Calculated properties

As measured, PtSe2 (P-3m1) has a volume of 20.18 Å³/atom (diffraction). Calculations on monoclinic PtSe$_2$ (space group C2/m) with rev-vdW-DF2 yield a volume of 21.6 Å³/atom.

With PET-OMat-S (machine-learned potential), we obtain for orthorhombic FeSbO$_4$ (space group Cmmm) a volume of 11.5 Å³/atom.

Calculations on tetragonal Mn$_5$B$_2$Ge (space group I4/mcm) with r2SCAN yield a volume of 10.7 Å³/atom.

With MACE-MPA-0+D3(BJ) (machine-learned potential), we obtain for monoclinic W$_3$Se$_5$S (space group Cm) a volume of 20.0 Å³/atom.

With PET-OMat-S+D3(BJ) (machine-learned potential), we obtain for monoclinic ZrBrClI$_2$ (space group C2) a volume of 35.2 Å³/atom.

Calculations on FePt4Zn (space group P4/mmm) with PBEsol yield a volume of 14.1 Å³/atom.

With r2SCAN, we obtain for TiSbTe (space group Immm) a volume of 23.3 Å³/atom.

With r2SCAN, we obtain for monoclinic ordered CdGeAs$_{1.5}$P$_{0.5}$ (space group C2) a volume of 24.6 Å³/atom.

With HSE06, we obtain for trigonal YSc$_4$AlN$_6$ (space group P3m1) a volume of 11.3 Å³/atom.

Calculations on monoclinic AuCuIn$_2$Te$_4$ (space group C2) with r2SCAN yield a volume of 31.8 Å³/atom.

With r2SCAN, we obtain for orthorhombic KAg$_3$ZrSe$_2$S$_2$ (space group Cmm2) a volume of 27.9 Å³/atom.

Calculations on CrF8Mn2Sr (space group Cmmm) with HSE06 (remark: not the ground state) yield a volume of 14.8 Å³/atom.

With r2SCAN, we obtain for cubic NaCaCoH$_6$ (space group F$\bar{4}$3m) a volume of 9.3 Å³/atom.

With r2SCAN+rVV10, we obtain for trigonal MgLaNi$_2$As$_2$ (space group P$\bar{3}$m1) a volume of 17.1 Å³/atom.

Calculations on trigonal Fe$_2$Co$_2$PtNi (space group P$\bar{3}$m1) with PET-OMat-S (machine-learned potential) yield a volume of 12.2 Å³/atom.

Calculations on Ba3Au3In6Si2Ge (space group Fmm2) with PBEsol yield a volume of 24.7 Å³/atom.